1. V7Pt in I4/mmm: HSE06 lowest zone-centre optic mode frequency (negative when imaginary) 123.6 cm⁻¹
2. MoRe8 in I4/mmm: HSE06 ΔE_f 0.22 eV atom⁻¹
3. orthorhombic Se in Cmcm, No. 63: r²SCAN+D3(BJ) average volume per atom 29.2 Å3/atom [experiment: Se (P21/c): volume = 30.13 Å³/atom (diffraction)]
4. tetragonal Ga2Se2Te in I4_1md, No. 109: HSE06 computed band-gap energy 2.64 eV
5. orthorhombic ordered Ba0.5Sr0.5Mg2 in Imm2, No. 44, lattice parameters set to BaSrAl4 values: PBEsol room-temperature resistivity 54.2 μΩ cm
6. orthorhombic ordered Na0.6Li0.4I in Imm2, No. 44: r2SCAN (remark: without LO-TO splitting) highest optical phonon frequency at Γ 327 cm⁻¹
7. AgInCl4 in I-4, at 3 GPa: PET-MAD-S 1.6+D3(BJ) (machine-learned potential) (remark: without LO-TO splitting) highest optical phonon frequency at Γ 333 cm⁻¹
8. zinc-blende SnC in F-43m: PBEsol enthalpy of mixing ΔH_mix with respect to pure Fd-3m carbon and Fd-3m tin 752.7 meV per atom
9. tetragonal PdAl5 in I4/mcm, No. 140: PET-MAD-S 1.6 (machine-learned potential) average volume per atom 16.7 Å3/atom
10. cubic ZrO2 in Fm-3m: r²SCAN+D3(BJ) static dielectric constant 37.8 [experiment: static permittivity = 27.2 (cubic)]
11. monoclinic Zn3HfTi2N6 in C2/m, No. 12: PBEsol ΔE_f -0.88 eV atom⁻¹
12. cubic TiCoRhCu in F-43m, No. 216: MACE-MPA-0 (machine-learned potential) polycrystalline shear modulus in the Voigt-Reuss-Hill approximation 45.91 GPa, E_VRH 127.4 GPa, c11 209.6 GPa, c12 177.1 GPa, c44 89.05 GPa, Hill-averaged Poisson ratio 0.387